Formula & Space group & Case & Method & Result & observed \\
\hline
TiSn$_2$S$_3$Se$_3$ & P3m1 & $\mathrm{Se_{S}}$[0] center (site 2 of 3), 36 atoms per supercell & PBE+D3(BJ) & mean radial shift ⟨Δr⟩ of the defect's first neighbours (negative if inward) 0.025 Å; displacement d$_{max}$ of the most displaced host atom 0.063 Å & - \\
ordered Hf$_{0.75}$Zr$_{0.25}$N & Imm2 & $\mathrm{Pb_{Hf}}$ center (site 1 of 2), doped with 8.33% lead & r2SCAN & DOS near E$_F$ (about ±0.4 eV) 0.237 states/eV per atom & - \\
Bi2TeSe2 & C2/m & sheet, 2 layers & PBE+D4 & calculated lowest direct bandgap 0.580 eV & bulk Bi2TeSe2 (alloy, R-3m): band gap = 0.25 eV (ARPES at 10-80 K) \\
AlB2-type ThAl$_2$ & - & - & r2SCAN & cell parameter a 4.403 Å; cell length c 4.190 Å; D$_{calc}$ 6.751 g/cm^3; nearest-neighbor distance averaged over all atoms 2.793 Å; shortest interatomic contact 2.542 Å & a = 4.393, c = 4.164 Å (AlB2 type, X-ray powder diffraction), density = 6.822 g/cm³ (X-ray density) \\
Sc4AlGa3O12 & R3 & - & PBE & calculated band gap 4.08 eV & - \\
YLuO$_3$ (11$\bar{2}$0) surface & P$\bar{3}$m1 & 3.6 Å thick & PBE & valence band maximum below the vacuum level 4.69 eV & - \\
Zr$_2$SnGeO$_8$ & I$\bar{4}$2m & - & r2SCAN & C$_{33}$ 323.7 GPa; C$_{44}$ 44.81 GPa; highest Gamma-point phonon wavenumber of the calculated cell 749.4 cm^-1; Poisson's ratio (Hill) 0.345; polycrystalline longitudinal sound velocity 7.053 km/s; isotropic aggregate V$_S$ 3.433 km/s & - \\
Bi$_5$SbSe$_3$Te$_3$ & P3m1 & - & r2SCAN+rVV10 & calculated electronic gap between occupied and empty levels 0.000 eV & - \\